tetragonal bismuth cobaltite [P4mm, #99]
functional: HSE
calculated Eg^dir: 3.24 eV
calculated band gap including spin-orbit coupling: 2.61 eV
expt.: band gap = 1.7 eV (tetragonal perovskite, powder, soft X-ray emission and absorption)

Zn2GaO2N [Cmc2_1, #36]
functional: HSE
calculated Eg^dir: 2.64 eV
calculated band gap including spin-orbit coupling: 2.64 eV

K3NpO2F5 [I4_1/amd, #141]
functional: r²SCAN
calculated Eg^dir: 1.42 eV
calculated band gap including spin-orbit coupling: 1.07 eV

Ba7Sr5Mo4N16 [P2_1, #4]
functional: HSE
calculated Eg^dir: 3.09 eV
calculated band gap including spin-orbit coupling: 3.07 eV

K2AuAt [P21/m]
functional: HSE
calculated Eg^dir: 1.55 eV
calculated band gap including spin-orbit coupling: 1.40 eV
calculated min. direct gap (incl. SOC): 1.51 eV

NaCaFeAmO6 [F-43m, #216]
functional: HSE
calculated Eg^dir: 1.87 eV

LaI2Cl [Cmcm, #63]
functional: HSE
calculated Eg^dir: 3.61 eV
calculated band gap including spin-orbit coupling: 3.37 eV
calculated min. direct gap (incl. SOC): 3.41 eV

Ra2Po3 [P-1]
functional: HSE
calculated Eg^dir: 1.24 eV
calculated band gap including spin-orbit coupling: 0.83 eV
calculated min. direct gap (incl. SOC): 0.99 eV

Cu2ZnSnSe3S [Cm, #8]
functional: HSE
calculated Eg^dir: 0.72 eV
calculated band gap including spin-orbit coupling: 0.68 eV
calculated min. direct gap (incl. SOC): 0.68 eV
expt.: Cu2ZnSn(S0.25Se0.75)4 (alloy, kesterite, I-4): optical gap = 1.1 eV (film, solar cell absorber, S/(S+Se) ratio by EDS, external quantum efficiency)

Ge3TeSe2 [Cmc2_1, #36]
functional: r²SCAN+rVV10
calculated Eg^dir: 0.57 eV
calculated band gap including spin-orbit coupling: 0.29 eV

Fr2YAgF6 [Fm-3m, #225]
functional: HSE
calculated Eg^dir: 5.42 eV
calculated band gap including spin-orbit coupling: 5.09 eV
calculated min. direct gap (incl. SOC): 5.33 eV

Zr5Ti7O24 [P2]
functional: HSE
calculated Eg^dir: 4.53 eV
calculated band gap including spin-orbit coupling: 4.52 eV